DFT-PBEsol predicts that Ba3Ca3CdAu4 in Cm has a mean atomic volume of 30.3 Å³ per atom.
DFT-PBEsol gives UAg2Si2 in #129 a mean atomic volume of 18.1 Å³ per atom.
r²SCAN+rVV10 predicts that MoZrSe3Te in #6 has a mean atomic volume of 23.9 Å³ per atom.
DFT-r2SCAN gives Li2CaAg2P2 in #166 (under biaxial strain of -2.4% in the (10-10) plane) a mean atomic volume of 16.9 Å³ per atom.
WC gives hexagonal close-packed Ru (+1.5% strain applied along the [11-20] axis) a mean atomic volume of 13.6 Å³ per atom. Measurements on unstrained Ru (P63/mmc) find a volume of 13.55 Å³/atom (diffraction).
r²SCAN+rVV10 predicts that Se in #12 has a mean atomic volume of 27.3 Å³ per atom. As measured, Se (P21/c) has a volume of 30.28 Å³/atom (diffraction).
DFT-r2SCAN gives BaPbAu2As2 in #164 (under biaxial strain of -0.8% in the (11-20) plane) a mean atomic volume of 25.3 Å³ per atom.
r²SCAN+rVV10 gives CrRu2Rh6 in #12 (under biaxial strain of -1.2% in the (001) plane) a mean atomic volume of 13.1 Å³ per atom.
DFT-r2SCAN predicts that Ba3NiRu2Ir3As6 in F222 (+1.2% biaxial strain in the (100) plane) has a mean atomic volume of 21.7 Å³ per atom.
r²SCAN+D3(BJ) gives C4H6N2Te2Ge in Pmmn (at 2 GPa) a mean atomic volume of 13.8 Å³ per atom.
PET-OMAD-S (machine-learned potential) predicts that AgPtB in #164 has a mean atomic volume of 13.0 Å³ per atom.
MACE-MPA-0 (machine-learned potential) gives ThCr2Ge2 in #139 (under an applied pressure of 5 GPa) a mean atomic volume of 17.6 Å³ per atom.
DFT-r2SCAN predicts that ErAgTe2 in #113 (under an applied pressure of 1 GPa) has a mean atomic volume of 28.8 Å³ per atom.
SevenNet-0 (machine-learned potential) predicts that Cu2ZnSiSe4 in Pmn21 (-1% biaxial strain in the (010) plane) has a mean atomic volume of 21.7 Å³ per atom.
DFT (LDA) predicts that ScCrFe2C in P4/mmm has a mean atomic volume of 10.9 Å³ per atom.
rev-vdW-DF2 gives Ni2O3 in #166 (under an applied pressure of 4.5 GPa) a mean atomic volume of 9.5 Å³ per atom.
DFT-HSE06 gives Sc6Bi2SbTe3 in #12 a mean atomic volume of 25.8 Å³ per atom.
DFT-r2SCAN gives LiAgIn2Se4 in #82 (under biaxial strain of -1% in the (100) plane) a mean atomic volume of 27.0 Å³ per atom.
r²SCAN+D3(BJ) gives C12H4F4Cl2Se2 in #2 (-1% strain applied along the [010] axis) a mean atomic volume of 13.3 Å³ per atom.
DFT-PBEsol gives Ba2Cu2BiAs in P-6m2 (P-6m2 order with 50% unlike pairs) a mean atomic volume of 27.1 Å³ per atom.
DFT-r2SCAN predicts that TiHfN2 in #166 (under an applied pressure of 8 GPa) has a mean atomic volume of 10.3 Å³ per atom.
rev-vdW-DF2 gives InSc3N3Sb in #156 a mean atomic volume of 18.9 Å³ per atom.
PET-OMat-S (machine-learned potential) gives Fe2Co3Pt in P-3m1 (-2.4% uniaxial strain along [0001]) a mean atomic volume of 12.0 Å³ per atom.
MS-PBEl gives W2InC in #194 a mean atomic volume of 14.6 Å³ per atom.
WC gives Ni2GeS4 in #227 a mean atomic volume of 16.4 Å³ per atom.
DFT-PBEsol predicts that MgCd2Sn2Se5 in #160 (R3m atomic arrangement with 20% mixed pairs) has a mean atomic volume of 23.5 Å³ per atom.
DFT-r2SCAN gives Ti3AlC in Pm-3m a mean atomic volume of 14.5 Å³ per atom.
DFT-PBEsol predicts that Ba2RuHgN in P4/mmm has a mean atomic volume of 24.7 Å³ per atom.
PET-OMat-S (machine-learned potential) predicts that MnFe5 in #38 has a mean atomic volume of 10.2 Å³ per atom.
DFT-PBEsol predicts that AgCa2GaS4 in #31 has a mean atomic volume of 25.2 Å³ per atom.
DFT-PBEsol predicts that WAs2 in #12 has a mean atomic volume of 16.0 Å³ per atom.
DFT-PBEsol predicts that RuPdSb in #216 has a mean atomic volume of 18.2 Å³ per atom.